When LuHfF₇ in P4₂mc, No. 105 is calculated with r²SCAN, the magnetic moment is 0.00 Bohr magnetons per atom.

When LiSbTeO₆ in P312, No. 149 is calculated with optB86b-vdW, the volume is 12.3 Å^3/atom.

When PdTlPb in F-43m, No. 216 is calculated with r2SCAN+rVV10, the calculated density is 11.79 g/cm³, the cohesion energy is 3.47 eV per atom and the DOS at the Fermi level is 0.395 per eV per atom.

We ran r²SCAN on KYNi4Ge4 in P4/mmm and found that its formation energy from the elements is -0.42 eV per atom.

When Pt₃Au₂ in P-3m1, No. 164 is calculated with r²SCAN (remark: the magnetic order is undecided), the magnetic moment is 0.05 Bohr magnetons per atom.

When the F–Si(O)–Si–CH₃ dimer structure subjected to +1% strain is calculated with GGA-PBE, the E_strain + E_steric is 0.87 eV per dimer.

When CuNb₂PS₂ in P6₃mc, No. 186 is calculated with r²SCAN, the calculated density is 5.87 g/cm³, the cohesion energy is 5.35 eV per atom and the DOS at the Fermi level is 0.19 per eV per atom.

We ran HSE06 defect energies in mass action on Cd-doped InSe (10^17.45 cm⁻³) grown at 650 °C with an anion share of 0.8 (remark: in holes, at the solubility limit) and found that its log₁₀(doping limit/cm⁻³) is 16.79.

When B2 LiMg in Pm-3m, No. 221 is calculated with GGA-PBE, the calculated density is 1.28 g/cm³, the signed distance to the hull of all other phases (positive above) is -13 meV/atom, the cohesion energy is 1.62 eV per atom and the DOS at the Fermi level is 0.42 per eV per atom.

We ran VASP (HSE06 on PBE+U geometries) on the Li–O complex in 20-nm-thick Ga₂₀In₁₆N₃₆ and found that its barrier to non-radiative electron capture is 0.0986 eV and its log10 of the Shockley–Read–Hall lifetime is -8.32 s.

When MgPtAu in Cmmm, No. 65 is calculated with r²SCAN, the formation energy from the elements is -0.61 eV per atom.

We ran our DFT code (r2SCAN) on a 4H-SiC crystal grown in hydrogen (10^−1 bar, 2200 °C, anion share 1) with Al incorporated at 10^20.7 cm⁻³ (remark: hydrogen from H2 or its compound with the anion, whichever gives it the lower chemical potential) and found that its log₁₀ of the hole density in cm⁻³ is 20.70, its acceptor ionization energy is 0.160 eV and its supersaturation of the dopant is 0.0489 eV.

When the (111) surface of rhodium at 100 Pa and 250 °C is calculated with VASP (RPBE), the energy of the most favorable exchange with the second layer is 0.00 eV, the E_act for O + H is 1.26 eV, the energy barrier for the OH + H reaction is 0.92 eV and the log10(cleaning time/s) is -0.31.

When LuOAt in P4/nmm is calculated with r²SCAN, the electronic contribution to the dielectric constant from r2SCAN is 5.49.

When Y₂ThTe₃ in Immm, No. 71 is calculated with r2SCAN+rVV10, the calculated density is 7.39 g/cm³, the signed distance to the hull of all other phases (positive above) is 75 meV/atom, the cohesion energy is 5.18 eV per atom and the DOS at the Fermi level is 0.69 per eV per atom.

When CaPt₂Ge₂ in P4/nmm, No. 129 is calculated with r2SCAN+rVV10, the formation energy from the elements is -0.82 eV per atom.

We ran HSE on Nd₄N₂Se₃ in C2/m, No. 12 (remark: 4f levels left out) and found that its calculated electronic band gap is 2.01 eV.

When LaRhBi in Pnma, No. 62 is calculated with GGA-PBEsol, the magnetic moment is 0.00 Bohr magnetons per atom.

We ran r²SCAN on delafossite-type CuTaN₂ and found that its volume is 12.4 Å^3/atom. Experiment gives it a volume of 12.38 Å³/atom (293 K, diffraction).

We ran r2SCAN+rVV10 on the (001) surface of CsRh2P2 in I4/mmm (another cut) and found that its surface energy per unit area is 0.76 J/m².

When Ba₂Pt in R-3m, No. 166 is calculated with r2SCAN+rVV10, the volume is 44.4 Å^3/atom.

We ran r2SCAN+rVV10 on Tl₂PdSe₂ in Cmmm, No. 65 and found that its magnetic moment is 0.00 Bohr magnetons per atom.

We ran r²SCAN on BaPd2Ga2 in P4/nmm and found that its volume is 21.3 Å^3/atom.

We ran HSE on HoOCl in P4/nmm, No. 129 (remark: 4f levels left out) and found that its calculated electronic band gap is 6.55 eV.